Simulation summary

| Compound | Space group | Case | experiment | Method | V/N [A^3/atom] |
|---|---|---|---|---|---|
| ZrTa3C4 | Cmmm | - | - | MACE-MPA-0 (machine-learned potential) | 12 |
| PbSn5Te6 | C2/m | - | - | LDA | 31 |
| ordered Mg₀.₅Zn₀.₅O | P6̄m2, #187 | - | - | rigid-ion Morse (force field) | 11 |
| InGa₅Bi₆ | P3m1, #156 | - | - | r²SCAN | 33 |
| gamma-TeO₂ | - | - | volume 15.23 Å³/atom (diffraction) | r2SCAN+rVV10 | 15 |
| Ca₃STe₂ | P3̄m1, #164 | - | - | r²SCAN | 29 |
| BaRh2As | R-3m | - | - | optB88-vdW | 22 |
| Hf₈Ag₂CuNi | I4/mmm, #139 | - | - | SevenNet-l3i5 (machine-learned potential) | 20 |
| Ca₂Co₄B₄ON | Cmmm, #65 | uniaxial strain ε = +2.4% along [100] | - | HSE06 | 10 |
| ordered Mg₀.₅Zn₀.₅Se | R3m, #160 | - | - | GGA-PBEsol | 24 |
| ScVO₄ | Cmcm, #63 | - | ScVO4 (I41/amd): volume 11.72 Å³/atom (diffraction) | HSE06 | 13 |
| LaNi₂Sn | R3̄m, #166 | - | - | SevenNet-l3i5 (machine-learned potential) | 20 |
| MnAgAu2S4 | I-42m | - | - | MACE-MPA-0 (machine-learned potential) | 22 |
| NbO | Pm3̄m, #221 | uniaxial strain ε = +1% along [111] | unstrained NbO (Pm-3m): volume 12.44 Å³/atom (diffraction) | PET-OMat-S (machine-learned potential) | 13 |
| ordered Hg₀.₅Zn₀.₅S | Pna2₁, #33 | - | - | MACE-MPA-0 (machine-learned potential) | 23 |
| GaAs | P4/nmm, #129 | - | GaAs (F-43m): volume 22.59 Å³/atom (diffraction) | rev-vdW-DF2 | 21 |